We ran PET-MAD-S 1.6 (machine-learned potential) on Ga₃SbN₂ in #36 and found that its volume is 15.6 Å³ per atom.
We ran PET-MAD-S 1.6+D3(BJ) (machine-learned potential) on AgInCl₄ in #82 and found that its volume is 28.6 Å³ per atom.
We ran PET-MAD-S 1.6 (machine-learned potential) on BaMgPt2In in I-4m2 and found that its volume is 23.4 Å³ per atom.
When Ti2In in P63/mmc is calculated with MACE-MPA-0 (machine-learned potential), the volume is 18.5 Å³ per atom.
We ran r²SCAN+SOC on BaSi₆N₈O in #44 and found that its volume is 11.9 Å³ per atom.
When Ni4Sn5Ge3 in P-43m is calculated with PET-OMat-S (machine-learned potential), the volume is 18.9 Å³ per atom.
When Pt2Mo-type MoNi₂ (-1.5% (001) biaxial strain) is calculated with PBEsol, the volume is 11.7 Å³ per atom.
Experiment gives VB2 (P6/mmm) a volume of 7.82 Å³/atom (diffraction). We ran HSE06 on VB2 in R-3m and found that its volume is 8.1 Å³ per atom.
We ran rVV10 on Al₄TeSe₂S in #6 and found that its volume is 26.7 Å³ per atom.
Experiment gives NbB (Cmcm) a volume of 11.39 Å³/atom (diffraction). We ran MS-PBEl on NbB in P21/m and found that its volume is 11.4 Å³ per atom.
When Hf2RhNiCu2Al2 in P-4m2 is calculated with r2SCAN, the volume is 14.7 Å³ per atom.
When ZrTeSeCl₂ in #8 is calculated with rev-vdW-DF2, the volume is 26.9 Å³ per atom.
We ran MACE-MPA-0 (machine-learned potential) on Zn2HfO4 in Cmmm and found that its volume is 12.3 Å³ per atom.
When SrPdGe₃ in #107 (pressurized to 5 GPa) is calculated with PBEsol, the volume is 19.2 Å³ per atom.
We ran SG4 on Sn₃Pb₅ in #215 and found that its volume is 38.7 Å³ per atom.
In the lab, NiGe (Pnma) shows a volume of 13.40 Å³/atom (diffraction). We ran r2SCAN on MnP-type nickel germanide and found that its volume is 13.3 Å³ per atom.